Measurements on ZrS2 (1T trigonal, P-3m1) find a highest zone-centre phonon of 334 cm⁻¹ (300 K, micro-Raman spectroscopy). We ran r²SCAN on ZrS2 in P21/m (remark: without LO-TO splitting) and found that its top zone-centre optical mode is 351 cm^-1.
We ran HSE06+SOC on conduction-band electrons in Au2MgO4Pt in #10 and found that its S at carrier concentration 1e+18 cm⁻³ and T = 900 K is -180 μV K⁻¹, its S at carrier concentration 1e+19 cm⁻³ and T = 900 K is -474 μV K⁻¹, its S at carrier concentration 1e+20 cm⁻³ and T = 900 K is -299 μV K⁻¹ and its S at carrier concentration 1e+21 cm⁻³ and T = 900 K is -131 μV K⁻¹.